Calculated properties

- wurtzite MnTe [P63mc, hexagonal]: PET-OMat-S (machine-learned potential) (remark: not the ground state; without LO-TO splitting) highest optical phonon frequency at Γ 175 1/cm; vs expt.: MnTe (F-43m): highest zone-centre phonon 190 cm⁻¹ (film, 17 K, Raman scattering)